Formula	Symmetry	Case	Method	Result	experimental value
copper aluminum ditelluride	#122	-	HSEsol	theoretical band gap 2.23 eV	band gap 2.06 eV (chalcopyrite, 300 K)
AgGaLi2	#216	-	r2SCAN meta-GGA	bulk modulus 54 GPa	-
AsCa4OSb	#107	-	r2SCAN meta-GGA	density 3.65 g/cm³; energy above competing phases 1 meV/atom; cohesive energy 4.28 eV/atom	-
Ag2HgS2Se2Si	#5	-	DD-r2SCANH with spin-orbit coupling	theoretical band gap 1.52 eV	-
As2HgSn(312) surface	#122	-	r2SCAN+rVV10	surface energy 0.64 J/m2	-
L12 Rh3Sc	-	-	r2SCAN meta-GGA	shear modulus 92 GPa; Young's modulus 240 GPa	-
B3Cr5(111) surface	#140	without spin polarization	r2SCAN meta-GGA	surface energy 3.84 J/m2	-
Gd2MoO6	#15	-	r2SCAN+U	theoretical least direct gap 2.49 eV	band gap 3.28 eV (powder, absorption edge from reflection spectrum)
TaMoSe4	P-6m2	-	r2SCAN meta-GGA	contrast of the reflectance between polarisations at 633 nm 8 points	-
OZnZr3	#63	-	r2SCAN, harmonic	top of the phonon spectrum by r2SCAN 428 cm⁻¹; lowest phonon among the waves that double the cell (negative if imaginary) by r2SCAN 58 cm⁻¹; ratio of the lowest phonon gap's upper edge to its lower (1 if there is no gap) by r2SCAN 1.57; harmonic heat capacity per volume at 298 K by r2SCAN 2.215 MJ/(m³·K)	-
Cu8Fe2O21P4	#5	temperature: 300	r2SCAN+U	share of the heat-carrying phonons' scattering that is by four-phonon collisions at 300 K by the Boltzmann equation in r2SCAN+U 18.3 %; free path beyond which half of the heat is carried at 300 K by the Boltzmann equation in r2SCAN+U 31.5 nm	-
RbNa2CrO4	P21/m	-	a symmetry test for piezoelectricity	largest coupling of a longitudinal thickness vibration 0.0 %; largest longitudinal piezoelectric strain coefficient 0.0 pC/N; size of the longitudinal piezoelectric coefficient d along c 0.0 pC/N; largest longitudinal piezoelectric stress coefficient 0.00 C/m²; largest transverse coefficient e31,f of a clamped film 0.00 C/m²; largest longitudinal piezoelectric voltage coefficient 0.0 mV m/N	-